Calculated properties

compound	space group	functional	result	expt.
rhombohedral Sn3S4	R-3m	hybrid DFT (HSE06)	calculated min. direct gap 1.28 eV	-
monoclinic Se2Cl2	P2/c	r²SCAN+D4	calculated min. direct gap 2.38 eV	-
monoclinic Cs2AuOH	P2_1/m	hybrid DFT (HSE06)	calculated min. direct gap 3.25 eV	-
Ca2SF2	P-3m1	hybrid DFT (HSE06)	calculated min. direct gap 4.77 eV	-
Li2O	Fm-3m	hybrid DFT (HSE06)	calculated min. direct gap 7.16 eV	-
monoclinic NaVO2(OH)2	Pc	DFT (r2SCAN)	calculated min. direct gap 3.53 eV	-
rhombohedral CaMg3Te4	R-3m	hybrid DFT (HSE06)	calculated min. direct gap 2.81 eV	-
monoclinic InCl3	C2/m	hybrid DFT (HSE06)	calculated min. direct gap 4.81 eV	-
chalcopyrite CdSiAs2	I-42d	hybrid DFT (HSE06)	calculated min. direct gap 1.51 eV	band gap = 1.6 eV (chalcopyrite, 298 K)
orthorhombic SnICl	Pnma	HSE06+D3	calculated min. direct gap 3.11 eV; density ρ 5.22 g/cm3; energy relative to competing phases -19 meV per atom	-
rhombohedral RbIn(CO3)2	R-3	hybrid DFT (HSE06)	calculated min. direct gap 5.86 eV; density ρ 3.73 g/cm3	-
NaAgY2S4	R-3m	hybrid DFT (HSE06)	calculated min. direct gap 3.47 eV	-
orthorhombic HfPI	Pmmn	hybrid DFT (HSE06)	calculated min. direct gap 0.92 eV	-
BN	P-6m2	DFT (r2SCAN)	calculated min. direct gap 4.96 eV	BN (hexagonal (layered), P63/mmc): smallest direct gap = 6.42 eV (film, 300 K, photocurrent excitation spectroscopy)
tetragonal Be(NO3)2	I-42d	hybrid DFT (HSE06)	calculated min. direct gap 5.77 eV	-
monoclinic HgH2PO4	P2_1/c	HSE06+D3	calculated min. direct gap 4.74 eV; density ρ 4.84 g/cm3; energy relative to competing phases 12 meV per atom	density = 4.7 g/cm³ (single crystal)